Simulation summary

## Sr4VRe2O12 in R-3
PBE+U results
magnetic moment per atom: 0.1 μ_B/atom

## Ti2MoN3 in P-3m1
optB86b-vdW results
density of states N(E) averaged over approximately E_F ± 0.2 eV: 0.510 states/eV per atom

## CuAu-ordered AlGaAs2 in P-4m2
GW (G0W0 from PBE) results
theoretical direct gap E_g,dir: 1.653 eV

## Ge₂SiC in P3m1, 16 GPa
DFT-LDA results
theoretical band gap: 0.0 eV

## ZrTa₂C₃ in P3̄m1
r²SCAN results
remark: without LO-TO splitting
maximum zone-center phonon frequency (no LO-TO splitting): 658 cm-1

## Li₂CdSiO₄ in C2/m, (001) in-plane biaxial strain of -1.2%
GGA-PBEsol results
V/N: 9 Å³ per atom
expt.: unstrained Li2CdSiO4 (Pnma): volume 11.11 Å³/atom (diffraction)

## β-quartz SiO₂, (112̄0) in-plane biaxial strain of -3.6%
non-SCC DFTB (tight binding) results
strain energy E_s: 22.39 meV per atom
mean in-plane stress σ_∥ (positive = tensile): -7.541 GPa

## Ga₆SbBi₅ in Cm
rev-vdW-DF2 results
remark: doubtful: it includes the strain energy of another functional's geometry
E_f: 0.0 eV per atom

## ordered Sc₀.₇₅Ga₀.₂₅N in R3̄m
GGA-PBEsol results
theoretical band gap: 0.4 eV

## AuInSn in Amm2
PET-OMAD-S (machine-learned potential) results
remark: without LO-TO splitting
maximum zone-center phonon frequency (no LO-TO splitting): 143 cm-1

## TiF₂Br₂ in Cmmm, under biaxial strain of +1.6% in the (010) plane, other dimensions fixed
optB88-vdW results
strain energy E_s: 5.940 meV per atom
mean in-plane stress σ_∥ (positive = tensile): 2.345 GPa

## LaNiHgSi in Cmmm, +2% biaxial strain in the (001) plane, other dimensions held
GGA-PBE results
average nearest-neighbor distance ⟨d_NN⟩: 2.629 Å
minimum first-shell coordination distance d_min of Si: 2.259 Å
largest Si–ligand distance in the first coordination shell: 2.542 Å

## TiCrC₂ in P4/mmm
MACE-MPA-0 (machine-learned potential) results
remark: not the ground state; without LO-TO splitting
maximum zone-center phonon frequency (no LO-TO splitting): 550 cm-1

## cubic Rb₂Te
PBE0 results
theoretical band gap: 3.2 eV
expt.: Rb2Te (phase not stated): band gap 3.3 eV

## CuPt-ordered GaP₀.₅As₀.₅
PET-OMat-S (machine-learned potential) results
V/N: 22 Å³ per atom

## Si₃C₂ in R3m
rev-vdW-DF2 results
cell parameter a: 3.128 Å
c-axis lattice parameter: 42.28 Å
density: 3.011 g/cm^3
average nearest-neighbor distance ⟨d_NN⟩: 1.926 Å
minimum first-shell coordination distance d_min of C: 1.624 Å
largest C–ligand distance in the first coordination shell: 1.909 Å